DFT-LDA gives rhombohedral ordered Sc0.5In0.5N (R3m, rhombohedral) a formation energy per atom of -1.10 eV per atom. As measured, Ti2Ga (P63/mmc) has a formation enthalpy of -117 kJ/mol (powder, 298 K, direct synthesis calorimetry). DFT (r2SCAN) gives Ti2Ga (P63/mmc) a formation energy per atom of -0.46 eV per atom. DFT (r2SCAN) gives half-Heusler TiIrSb (F-43m) a formation energy per atom of -0.96 eV per atom. DFT (PBEsol) predicts that cubic Cu2 Zn1 Zr1 (Fm-3m, cubic) has a formation energy per atom of -0.24 eV per atom.